Computed values

According to r2SCAN+rVV10, Nd3Au3Sb4 (space group I-43d, No. 220) has a bulk over shear modulus of 1.93, a longitudinal sound speed of 3.84 km/s, a transverse sound speed of 2.13 km/s, a mean sound speed of 2.37 km/s, a Debye temperature of 241 K and a minimum lattice thermal conductivity of 0.52 W/(m K).
At the r2SCAN meta-GGA level, Fe2Co3 (space group R-3m, No. 166) (remark: metallic, and in good metals electrons carry most of the heat) shows a bulk over shear modulus of 1.70, a longitudinal sound speed of 6.48 km/s, a transverse sound speed of 3.72 km/s, a mean sound speed of 4.13 km/s, a Debye temperature of 548 K and a minimum lattice thermal conductivity of 1.5 W/(m K).
At the r2SCAN meta-GGA level, Bi2TeO5 (space group P21/c) shows a bulk over shear modulus of 1.71, a longitudinal sound speed of 2.94 km/s, a transverse sound speed of 1.68 km/s, a mean sound speed of 1.87 km/s, a Debye temperature of 217 K and a minimum lattice thermal conductivity of 0.54 W/(m K).
In experiments on PbTe (Fm-3m), the longitudinal speed of sound is 2910 m/s (300 K, ultrasonic pulse-echo), the transverse speed of sound is 1559 m/s, the mean speed of sound is 1.87 km/s (polycrystal, pulse-echo ultrasound) and the Debye temperature is 135.2 K (rocksalt, powder X-ray diffraction). At the r2SCAN+rVV10 level, altaite (lead monotelluride) shows a bulk over shear modulus of 1.63, a longitudinal sound speed of 3.17 km/s, a transverse sound speed of 1.84 km/s, a mean sound speed of 2.04 km/s, a Debye temperature of 187 K and a minimum lattice thermal conductivity of 0.36 W/(m K).